Computed values

| Crystal | Symmetry | Method | Result | measured |
|---|---|---|---|---|
| Pa$_{3}$AcRb$_{4}$O$_{12}$ | Im$\bar{3}$m | r²SCAN | R at λ = 450 nm 7 %; R at λ = 550 nm 4 %; R at λ = 633 nm 3 %; R at λ = 650 nm 4 % | - |
| TaCu$_{2}$SmSr$_{2}$O$_{8}$ | P4/mmm | r2SCAN+U | shortest Cu–O distance 1.96 Å; shortest Ta–O distance 1.96 Å; shortest Sm–O distance 2.46 Å; shortest Sr–O distance 2.79 Å | - |
| In$_{3}$Sc$_{2}$YTe$_{6}$ | C2/m | r2SCAN+rVV10 | shear modulus G 23.4 GPa; elastic modulus (E) 57.4 GPa; Poisson's ratio 0.23; density ρ 5.73 g/cm^3; bulk modulus 35.3 GPa; universal anisotropy 1.4 | - |
| InAu$_{2}$Lu | Fm$\bar{3}$m | r²SCAN | shear modulus G 23.2 GPa; elastic modulus (E) 65.0 GPa; Poisson's ratio 0.40; density ρ 14.1 g/cm^3; bulk modulus 109 GPa; universal anisotropy 3.0 | bulk modulus 112.5 GPa (powder) |
| C$_{34}$H$_{28}$N$_{4}$ | C2/m | r2SCAN+rVV10 shifted to the HSE06 gap | calculated absorption onset energy minus bandgap 0.04 eV; photon energy at which the direct absorption coefficient reaches 10 μm⁻¹ 3.36 eV; 589 nm absorption coefficient due to k-conserving transitions 0.00 per μm; ideal solar cell efficiency η (thickness L = 0.5 μm, direct absorption) 5.1 % | - |
| ZnK₂SiO₄ | Pca2₁ | r²SCAN | n(K 3p) per atom summed over filled states 6.0; mean energy of the filled potassium 3p states measured from the valence band edge -12.07 eV; n(Zn 3d) per atom summed over filled states 9.9; mean energy of the filled zinc 3d states measured from the valence band edge -3.95 eV; n(Si 3p) per atom summed over filled states 0.9; mean energy of the filled silicon 3p states measured from the valence band edge -3.53 eV | - |
| RhNi$_{2}$Hf$_{3}$ | Cmmm | r²SCAN | 400–700 nm absorption cross section per volume of a sphere in water in the small-particle limit 17 μm²/μm³; 700–1350 nm absorption cross section per volume of a sphere in water in the small-particle limit 6.2 μm²/μm³ | - |
| MgSi2 | R-3m | r²SCAN | mean Bader basin volume V$_{Bader}$ of Mg 6.7 Å3; mean Bader basin volume V$_{Bader}$ of Si 25.4 Å3 | - |
| RhHgNaF$_{6}$ | P$\bar{3}$1c | r²SCAN | formation enthalpy -2.0 eV per atom | - |
| Al$_{3}$Cu$_{2}$Sr | Cmcm | r²SCAN | DOS at E$_{F}$ 0.19 per eV per atom | - |
| Rh3Cu4 | I4/mmm | r²SCAN | nearest-neighbour spacing d(Cu–Cu) 2.49 Å; shortest Rh–Cu distance 2.60 Å; nearest-neighbour spacing d(Rh–Rh) 2.63 Å | - |
| PaTe$_{2}$Cl$_{2}$ | C2/m | r2SCAN+rVV10 | Pa spin moment magnitude (with SOC) 0.53 μB | - |
| HfIn$_{2}$F$_{6}$ | P$\bar{3}$m1 | r2SCAN+rVV10 | calculated E$_{g}$^dir 3.88 eV; calculated energy gap including spin-orbit interaction 3.38 eV | - |
| C12H15NO6 | P21 | r2SCAN+rVV10 | E$_{hull}$ 304 meV/atom; cohesive energy per atom 4.70 eV per atom; density ρ 1.47 g/cm^3 | - |
| double perovskite DySr$_{2}$SbO$_{6}$ | - | r²SCAN | C46 5.8 GPa | - |
| DyTmO$_{2}$CN$_{2}$ | P3m1 | r²SCAN | formation enthalpy -2.5 eV per atom | - |
| C24H20Cl2N4 | P-1 | HSE | calculated E$_{g}$^dir 3.38 eV; calculated energy gap including spin-orbit interaction 3.21 eV | - |
| Zr2Nb3Fe | R-3m | r²SCAN | formation enthalpy 0.0 eV per atom | - |
| PtNi$_{6}$Hf$_{2}$ | C2/m | r²SCAN | interband ε$_{2}$ at 3 eV 17; interband ε$_{2}$ at 5 eV 8.1 | - |
| U$_{3}$NiCs$_{2}$O$_{12}$ | R$\bar{3}$m | r2SCAN+U | energy separation between the two highest valence bands 0.18 eV | - |
| Janus SnSeS | P3m1 | r2SCAN+rVV10 | compression modulus 34 GPa | - |
| HfGe2 | Fddd | r²SCAN | formation enthalpy -0.4 eV per atom | - |
| NiMn$_{3}$Hf$_{2}$ | R$\bar{3}$m | r²SCAN | L* 81; a* value -1; CIELAB b* 5; chroma (C*$_{ab}$) 5 | - |
| C$_{6}$H$_{6}$CuIN$_{2}$O | P2$_{1}$/c | r2SCAN + SOC | bandgap (r2SCAN, SOC included) 1.41 eV | - |